We ran r²SCAN+D3(BJ) on SNF [P-421c] (at 2 GPa) and found that its lattice constant a is 8.834 Å, its density is 2.784 g/cm³, its mean distance to the nearest neighbour is 1.573 Å, its shortest distance from N to its first shell of neighbours is 1.540 Å and its longest distance from N to its first shell of neighbours is 1.643 Å. In experiments on SNF (tetragonal, P-421c) at ambient pressure, the density is 2.326 g/cm³ (293 K). In experiments on SNF (P-421c) at ambient pressure, a = 9.193, c = 4.299 Å (structure refinement).

We ran DFT (PBEsol) on MnCo2Pd9 [P4/mmm] (on the lattice of MnCo2Ni9) and found that its density of states within about 0.4 eV of the Fermi level is 1.128 states/eV per atom, its spin polarisation near the Fermi level is -15.23 %, its shear modulus (Hill average) is 203.7 GPa, its Young's modulus (Hill average) is 554.5 GPa, its elastic constant C11 is 818.3 GPa and its elastic constant C12 is 611.2 GPa.

When SiSeS [P4/mbm] is calculated with LAK (remark: doubtful: it includes the strain energy of another functional's geometry), the energy of formation is 0.5 eV per atom.

When MnB4 [Immm] (spins 120° spiral) is calculated with DFT (LDA), the volume is 7 Å³ per atom. In the lab, MnB4 (C2/m) shows a volume of 7.33 Å³/atom (diffraction).

We ran r²SCAN+D4 on MgCd2ZnO4 [Pmm2] (remark: doubtful: it includes the strain energy of another functional's geometry) and found that its energy of formation is -1.6 eV per atom.

We ran DFT (PBEsol) on NaUO4 [R-3m] (+2.4% biaxial strain in the (0001) plane) and found that its volume is 14 Å³ per atom. Experiment gives unstrained NaUO4 (R-3m) a volume of 13.28 Å³/atom (diffraction).

We ran PET-OMat-S+D3(BJ) (machine-learned potential) on Mg2CdZnTe4 [I-42m] and found that its bulk modulus is 40 GPa.

We ran DFT (PBEsol) on Al6BAs7 [R3m] (+0.75% biaxial strain in the (0001) plane) (remark: doubtful: the gap is so narrow that the bands may be inverted) and found that its mean electron mass is 0.09 electron masses.